First-principles data

beta-Zn2V2O7 (C2/m), -3.6% uniaxial strain along [100] | DFT (r2SCAN) | uniaxial stress, positive in tension: -3.096 GPa
MgSn5O6 (magnesium tin oxide) (P4mm, no. 99), (001) in-plane biaxial strain of +0.8% | MS2 | hole mass (harmonic mean over directions): 1.369 m_e
Be2KBO3F2 (R32, no. 155) | DFT (PBEsol) | lattice constant a: 4.432 Å | lattice constant c: 18.80 Å | density: 2.397 g/cm³ | mean distance to the nearest neighbour: 1.598 Å; vs measured: a = 4.427, c = 18.744 Å, density = 2.4 g/cm³ (single crystal)
AlGa2BAs4 (R3m, no. 160) | PET-OMat-S (machine-learned potential) (remark: without LO-TO splitting) | top optical phonon: 613 cm-1
Ge2Si (Imm2, no. 44), at 2 gigapascals | DFT-LDA (remark: doubtful) | mean electron mass: 0.25 m_e
TlAuNP (R3m), at 3 GPa | r2SCAN+D3(BJ) (remark: doubtful) | mean Fermi velocity: 5.509 10⁵ m/s
tetragonal TiPbO3 (P4mm, no. 99) | DFT (PBEsol) (remark: doubtful) | lattice constant c: 4.263 Å; vs measured: a = 3.902, c = 4.156 Å (tetragonal perovskite, single crystal, 298 K, neutron diffraction)
HfVNb2N4 (hafnium vanadium niobium nitride) (Pmm2, no. 25), with the lattice vectors of HfTiNb2N4 | SCAN | density of states within about 0.2 eV of the Fermi level: 0.429 states/eV per atom
Pb2LaNbO6 (lead lanthanum niobium oxide) (Pmm2, no. 25), -3% uniaxial strain parallel to [001] | DFT (PBE) | mean electron mass: 0.41 m_e
hcp Ni (P6_3/mmc, no. 194), +3% biaxial strain in (0001), no Poisson relaxation | DFT (PBEsol) | density of states within about 0.2 eV of the Fermi level: 2.152 states/eV per atom | spin polarisation near the Fermi level: -83.62 % | largest spin moment on one atom: 0.658 μB | energy relative to the unstrained cell: 27.76 meV/atom | mean in-plane stress, positive in tension: 13.27 GPa; vs measured: unstrained Ni (fcc, Fm-3m): ordered moment = 0.6 μB (for Ni, 0 K, neutron diffraction)
PtP2SnSe6 (C2, no. 5), +1% uniaxial strain parallel to [001] | r2SCAN+rVV10 | hole mass (harmonic mean over directions): 2.079 m_e
B2 NiAl (Pm-3m), +0.8% biaxial strain in the (110) plane | DFT (PBE) | calculated band gap: 0.00 eV; vs measured: unstrained NiAl (CsCl structure, Pm-3m): band gap = 0 eV (metallic, no gap)
CdSnSSe (Pmm2, no. 25) | mBJ | calculated band gap: 1.10 eV
WSTe, nanosheet | PBE0@PBE (remark: doubtful) | ionization energy: 4.90 eV
WMo2S4Se2 (Cm), +0.75% uniaxial strain along [010] | GFN1-xTB (tight binding) (remark: doubtful) | mean electron mass: 0.92 m_e
Li2NiW2O8 (lithium nickel tungsten oxide) (P-1, no. 2), (010) in-plane biaxial strain of +1% | DFT (PBE) | net moment: 0.15 μB/atom
GaAl7N8 (Pmm2) | PET-MAD-S 1.6 (machine-learned potential) | volume: 10.6 Å³/atom
BaCaTi2O6 (barium calcium titanium oxide) (Pm, no. 6), at 12 gigapascals | PW91 | volume: 11.7 Å³/atom
quartz (SiO2) (P3_221, no. 154), (0001) in-plane biaxial strain of +2% | PBEsol+D3(BJ)-ATM | calculated band gap: 5.71 eV; vs measured: unstrained SiO2 (quartz, P3121): band gap = 9.0 eV (approximate)
MgCaAsCl (Pmm2, no. 25) | PET-OMat-S (machine-learned potential) (remark: without LO-TO splitting) | top optical phonon: 324 cm-1
Ca2NiF6 (calcium nickel fluoride) (Cmce, no. 64) | PBE+U | largest spin moment on one atom: 1.840 μB
intermetallic NiCoAl (F-43m, no. 216), (001) in-plane biaxial strain of -2.25% | PW91 | density of states within about 0.2 eV of the Fermi level: 1.550 states/eV per atom | mean Fermi velocity: 1.677 10⁵ m/s | spin polarisation near the Fermi level: -65.39 % | largest spin moment on one atom: 0.729 μB
cubic PtRb2I6 | PET-MAD-S 1.6+D3(BJ) (machine-learned potential) | lowest optical phonon at the zone centre (negative if imaginary): 12.33 cm⁻¹
Bi2Te3, sheet | DFT (PBEsol) | lowest optical phonon at the zone centre (negative if imaginary): 38.48 cm⁻¹
C, nanosheet, biaxial in-plane strain ε = +3.2% | DFT (PBEsol) | energy relative to the unstrained cell: 65.34 meV/atom | mean in-plane stress, positive in tension: 11.60 N/m
Nb2TaAsO10 (Pm, no. 6), at 2.5 gigapascals | RPBE (remark: doubtful) | hole mass (harmonic mean over directions): 6.512 m_e
AlZnInO4 (R3m) | DFT (PBEsol) | hole mass (harmonic mean over directions): 2.178 m_e
Zn2Cd2S3Se (P3m1, no. 156) | Stillinger-Weber (force field) (remark: without LO-TO splitting) | top optical phonon: 444 cm-1
zinc-blende SiGe, (110) in-plane biaxial strain of +2.4% | DFT (PBE) (remark: without LO-TO splitting) | top optical phonon: 391 cm-1; vs measured: Si0.5Ge0.5 (diamond-type random alloy, Fd-3m): highest zone-centre phonon = 490 cm⁻¹ (film, 300 K, Raman scattering)
tiemannite (HgSe) | DFT (r2SCAN) | longitudinal speed of sound in a polycrystal: 2.947 km/s | transverse speed of sound in a polycrystal: 1.316 km/s | elastic Debye temperature: 143.0 K; vs measured: Debye temperature = 153 K (sphalerite, 0 K)
intermetallic Sc2Ag5Al (R-3m, no. 166), -2% uniaxial strain parallel to [11-20] | DFT (PBE) | density of states within about 0.2 eV of the Fermi level: 0.610 states/eV per atom | energy relative to the unstrained cell: 1.043 meV/atom | uniaxial stress, positive in tension: -0.743 GPa
trigonal BaSi2 (P-3m1, no. 164), (0001) in-plane biaxial strain of -4.5% | PW91 | density of states within about 0.2 eV of the Fermi level: 0.262 states/eV per atom | mean Fermi velocity: 5.615 10⁵ m/s | energy relative to the unstrained cell: 44.78 meV/atom | mean in-plane stress, positive in tension: -6.573 GPa